{"formula": "InBiS", "sg": "C2/m", "xc": "PET-OMat-S+D3(BJ) (machine-learned potential)", "incompressibility [GPa]": 19}
{"formula": "Sc2GeO5", "sg": "C2/c", "xc": "r2SCAN", "incompressibility [GPa]": 154}
{"formula": "Mg₂Zn₃CdSe₄Te₂", "sg": "#8", "xc": "MACE-MPA-0 (machine-learned potential)", "incompressibility [GPa]": 44}
{"formula": "YNiAlGa", "sg": "Cmc21", "xc": "r2SCAN", "incompressibility [GPa]": 98}
{"formula": "Ru₃Rh", "sg": "#44", "xc": "MACE-MPA-0 (machine-learned potential)", "incompressibility [GPa]": 348}
{"formula": "TiMnRuSn", "sg": "F-43m", "xc": "PBEsol", "incompressibility [GPa]": 206}
{"formula": "stannite-type copper zinc tin sulfide", "xc": "PET-MAD-S 1.6 (machine-learned potential)", "incompressibility [GPa]": 73, "measured": "Cu2ZnSnS4 (ordered kesterite, I-4): bulk modulus 74 GPa (300 K, high-pressure powder XRD)"}
{"formula": "Ca₃AlO", "sg": "#221", "xc": "GAM", "incompressibility [GPa]": 57}
{"formula": "AgPd₄Sn", "sg": "#146", "xc": "r2SCAN", "incompressibility [GPa]": 155}
{"formula": "Zr₃S", "sg": "#63", "xc": "PBEsol", "incompressibility [GPa]": 128}
{"formula": "Y4Ag4SeS3Te4", "sg": "Pm", "xc": "MACE-MPA-0 (machine-learned potential)", "incompressibility [GPa]": 54}
{"formula": "Ca₂Ta₃NbRu₆", "sg": "#107", "xc": "SevenNet-l3i5 (machine-learned potential)", "incompressibility [GPa]": 135}
{"formula": "Ru₄Pt", "sg": "#194", "xc": "SevenNet-l3i5 (machine-learned potential)", "incompressibility [GPa]": 295}
{"formula": "Nb₃V₃CoRh", "sg": "#146", "xc": "r2SCAN", "incompressibility [GPa]": 213}
{"formula": "La5RuSn2", "sg": "Pbam", "xc": "PET-OMat-S (machine-learned potential)", "incompressibility [GPa]": 45}
{"formula": "SiGeC₃", "sg": "#8", "xc": "MACE-MPA-0 (machine-learned potential)", "incompressibility [GPa]": 175}
{"formula": "potassium hexafluoroiridate(V)", "sg": "#166", "xc": "PBEsol", "incompressibility [GPa]": 17}
{"formula": "Mg₂Zn₃S₅", "sg": "#5", "xc": "PBEsol", "incompressibility [GPa]": 69}
{"formula": "La2NiGa6", "sg": "Fm-3m", "xc": "SevenNet-0 (machine-learned potential)", "incompressibility [GPa]": 83}
{"formula": "Ti₄SnBiN₂", "sg": "#187", "xc": "PBEsol", "incompressibility [GPa]": 145}
{"formula": "Lu₄AlGa₃C₄", "sg": "#8", "xc": "PBEsol", "incompressibility [GPa]": 116}
{"formula": "gallium niobate", "sg": "#30", "xc": "PBEsol", "incompressibility [GPa]": 190}
{"formula": "Hf3Pt2PdZnIn2", "sg": "Amm2", "xc": "PBEsol", "incompressibility [GPa]": 157}
{"formula": "Y4TaN5", "sg": "I4", "xc": "PET-OMat-S (machine-learned potential)", "incompressibility [GPa]": 150}
{"formula": "ZrAlNb₂C₃", "sg": "#8", "xc": "PET-OMAD-S (machine-learned potential)", "incompressibility [GPa]": 181}
{"formula": "Ca₂Pd₅PtAl₄", "sg": "#65", "xc": "PBEsol", "incompressibility [GPa]": 123}
{"formula": "La₃Ga₄", "sg": "#71", "xc": "PET-MAD-S 1.6 (machine-learned potential)", "incompressibility [GPa]": 55}
{"formula": "CaYPS", "sg": "R3m", "xc": "PET-MAD-S 1.6 (machine-learned potential)", "incompressibility [GPa]": 63}
{"formula": "Sc₄GaC₂Sb", "sg": "#187", "xc": "MACE-MPA-0 (machine-learned potential)", "incompressibility [GPa]": 84}
{"formula": "HfTi₄C₂N₃", "sg": "#107", "xc": "SevenNet-l3i5 (machine-learned potential)", "incompressibility [GPa]": 270}
{"formula": "ScSnTe", "sg": "#129", "xc": "LDA", "incompressibility [GPa]": 73}
{"formula": "scandium niobate", "sg": "#15", "xc": "MACE-MPA-0 (machine-learned potential)", "incompressibility [GPa]": 142}